Within HSE06@PBE, trigonal GaAl$_{2}$PAs$_{2}$ (11-20) in P3m1 (slab thickness = 7.9 Å) is found to have a valence band maximum below the vacuum level of 5.8 eV.
Within optB88-vdW, a 2D sheet of 3R-MoSe$_{2}$ (3 monolayers) (remark: doubtful) is found to have a valence band maximum below the vacuum level of 5.2 eV.
monoclinic HfTiO$_{4}$ (100) in P2$_{1}$ (slab thickness = 9.9 Å) was studied in DFT-HSE06, where its valence band maximum below the vacuum level equals 8.3 eV.
Within DFT-PBEsol, rhombohedral BiSb (11-20) in R3m (slab thickness = 13.3 Å) is found to have a valence band maximum below the vacuum level of 4.4 eV.
A sheet of 2H-WTe2 in P63/mmc (1 layer) was studied in PBE+rVV10L, where its valence band maximum below the vacuum level equals 4.7 eV.
A 2D sheet of monoclinic SnSSe in Cm (1-layer) was studied in vdW-DF (remark: doubtful), where its valence band maximum below the vacuum level equals 6.2 eV.
Within PBE+D3, the (110) surface of zinc-blende InP in F-43m (10.3 Å film) is found to have a valence band maximum below the vacuum level of 5.1 eV. Measurements on the (110) surface of InP (F-43m) find an ionisation energy of 5.69 eV ((110) face, photothreshold).
scheelite-type ZrSiO$_{4}$ (001) (slab thickness = 5.2 Å) was studied in HSE06@PBE, where its valence band maximum below the vacuum level equals 8.7 eV.
cubic NaH (001) in Fm-3m (slab thickness = 21.6 Å) was studied in DFT-PBE, where its valence band maximum below the vacuum level equals 4.2 eV.
tetragonal InAlN$_{2}$ (110) in I-42d (slab thickness = 8.3 Å) was studied in DFT-PBE, where its valence band maximum below the vacuum level equals 5.2 eV.
Within rev-vdW-DF2, wurtzite SiGe (11-20) (H-terminated 3.9 Å slab) is found to have a valence band maximum below the vacuum level of 5.7 eV.
A 2D sheet of InS was studied in DFT-PBE, where its valence band maximum below the vacuum level equals 6.3 eV.
A 2D sheet of monoclinic BiSbS$_{3}$ in Cm (2 monolayers) was studied in PBE+D3(BJ) (remark: doubtful), where its valence band maximum below the vacuum level equals 6.1 eV.
A 2D sheet of monoclinic GeP in C2/m (1-layer) was studied in DFT (LDA), where its valence band maximum below the vacuum level equals 5.6 eV.
A 2D sheet of rhombohedral GeSb$_{2}$Se$_{2}$Te$_{2}$ in R3m (1-layer) was studied in rVV10 (remark: doubtful), where its valence band maximum below the vacuum level equals 5.2 eV.
Within DFT-PBEsol, rutile GeO$_{2}$ (001) (slab thickness = 5.8 Å) is found to have a valence band maximum below the vacuum level of 7.8 eV.
Te-I (0001) (slab thickness = 11.9 Å) was studied in WC, where its valence band maximum below the vacuum level equals 5.3 eV. Measurements on Te (P3121) find an ionisation energy of 4.9 eV (photoemission threshold).
Within optB88-vdW, orthorhombic LiBiSeTe (100) in Pmn2$_{1}$ (slab thickness = 6.7 Å) is found to have a valence band maximum below the vacuum level of 5.0 eV.
Within DFT-PBE, orthorhombic TiO$_{2}$ (001) in Pnma (slab thickness = 13.5 Å) is found to have a valence band maximum below the vacuum level of 6.6 eV. Experiment gives TiO2 (P42/mnm) an ionisation energy of 7.57 eV (single crystal, (001) face, UPS work function plus XPS valence-band edge).
Within DFT-PBEsol, zinc-blende CdS (110) in F-43m (slab thickness = 10.3 Å) is found to have a valence band maximum below the vacuum level of 6.0 eV. As measured, CdS (phase not stated) has an ionisation energy of 6.7 eV (single crystal, (110) face, 1x1 surface).
rhombohedral GaAlP$_{2}$ (11-20) in R3m (slab thickness = 7.8 Å) was studied in DFT-r2SCAN, where its valence band maximum below the vacuum level equals 5.9 eV.
Within DFT-PBE, orthorhombic GeSc$_{2}$SeTe$_{3}$ (010) in Imm2 (slab thickness = 8.8 Å) is found to have a valence band maximum below the vacuum level of 4.6 eV.
trigonal CdSiCTe (11-20) in P3m1 (slab thickness = 5.8 Å) was studied in DFT-PBE, where its valence band maximum below the vacuum level equals 4.4 eV.
orthorhombic P$_{2}$Te$_{3}$ (010) in Pnma (slab thickness = 3.8 Å) was studied in DFT (LDA), where its valence band maximum below the vacuum level equals 5.2 eV.
A 2D sheet of monoclinic Sn$_{2}$SSe$_{3}$ in Cm (2 monolayers) was studied in PBEsol+D3 (remark: doubtful), where its valence band maximum below the vacuum level equals 6.1 eV.
zinc-blende SiC (110) (H-terminated 6.2 Å slab) was studied in DFT-PBE, where its valence band maximum below the vacuum level equals 5.2 eV.
Within DFT (LDA), the (010) surface of K4HfCS6 in Imm2 (17.0 Å film) is found to have a valence band maximum below the vacuum level of 4.6 eV.
Within DFT (LDA), a 2D sheet of monoclinic SnPtS$_{4}$ in C2/m (2 monolayers) is found to have a valence band maximum below the vacuum level of 6.2 eV.
Within HSE06@PBE, a 2D sheet of monoclinic BiSbTe$_{3}$ in P2$_{1}$/m (1-layer) is found to have a valence band maximum below the vacuum level of 5.3 eV.
tetragonal Cs$_{2}$RbI$_{3}$ (110) in I4/mmm (slab thickness = 15.1 Å) was studied in PBE+D3, where its valence band maximum below the vacuum level equals 5.2 eV.
A 2D sheet of 1T-HfSe$_{2}$ in P-3m1 (2 monolayers) was studied in DFT-PBE, where its valence band maximum below the vacuum level equals 5.6 eV.
The (100) surface of Cd2HgSSe2 in Imm2 (8.5 Å film) was studied in PBE+D3, where its valence band maximum below the vacuum level equals 5.7 eV.